First-principles data

Compound & Space group & System & experimental value & Functional & Result \\
\hline
CuVO$_3$ & P$\bar{1}$ & - & - & r2SCAN+U & magnetic moment per atom 0.00 μB per atom \\
cubic perovskite LiBaF$_3$ & - & - & density = 5.237 g/cm³ (single crystal, 293 K, X-ray density) & r²SCAN & density ρ 5.29 g/cm³; E$_{compound}$ − E$_{competing}$ phases -18 meV/atom; cohesion energy 5.05 eV/atom \\
Pb$_4$MgSe$_5$ & C2/m & - & - & r2SCAN+rVV10 & volume per atom 27.3 A^3/atom \\
Hf$_{10}$Ta$_2$Be$_4$HgSi$_8$Te$_4$ & C2/m & - & - & r2SCAN+rVV10 & modulus of rigidity (G) 44 GPa; modulus of elasticity 102 GPa \\
Tc$_{23}$Ni$_6$Pd$_{15}$ & Pm & Va$_\text{Ni}^{0}$ center, Ni-rich & - & r²SCAN & formation energy 2.72 eV \\
LaRu$_2$P$_2$ & I4/mmm & - & - & r²SCAN & formation energy from the elements -1.15 eV/atom \\
α-EuB$_2$O$_4$ & - & - & volume = 12.34 Å³/atom (diffraction) & r²SCAN & volume per atom 12.2 A^3/atom \\
NbSeF$_9$ & R3 & - & - & r2SCAN+rVV10 & modulus of rigidity (G) 8 GPa; modulus of elasticity 21 GPa \\
PbGa2S4 & Fddd & - & density = 4.92 g/cm³ (orthorhombic, X-ray density, X-ray diffraction) & r2SCAN+rVV10 & density ρ 4.90 g/cm³; E$_{compound}$ − E$_{competing}$ phases -15 meV/atom; cohesion energy 3.89 eV/atom \\
Fr$_3$SbTe$_3$ & R3m & - & - & r2SCAN+D4 & formation energy from the elements -0.90 eV/atom \\
Ga15Al16Ge2As31 & R3m & no spin & - & r2SCANh & volume per atom 22.8 A^3/atom \\
HfZr$_4$N$_6$ & C2/m & - & - & r²SCAN & formation energy from the elements -1.85 eV/atom \\
Cs$_2$MgI$_2$Cl$_2$ & I4/mmm & - & - & r2SCAN+rVV10 & bulk modulus B 20 GPa \\
TaPt9Ga2 & P-3m1 & (0001) surface & - & the study of adsorption in HSE06+D4 (starting from r2SCAN's structures) & hydrogen adsorption energy E$_{ads}$ at the HSE06-D4 level -0.99 eV; sulfur adsorption energy E$_{ads}$ at the HSE06-D4 level -1.84 eV; difference in adsorption energies ΔE$_{ads}$(H) − ΔE$_{ads}$(S) from D4-corrected HSE06 0.85 eV \\
Sc3CH3F8 & Cm & - & - & r²SCAN & density ρ 2.39 g/cm³; E$_{compound}$ − E$_{competing}$ phases 47 meV/atom; cohesion energy 5.33 eV/atom \\
Ti$_3$Ge$_2$N$_4$ & P$\bar{3}$m1 & - & - & r²SCAN & formation energy from the elements -1.05 eV/atom \\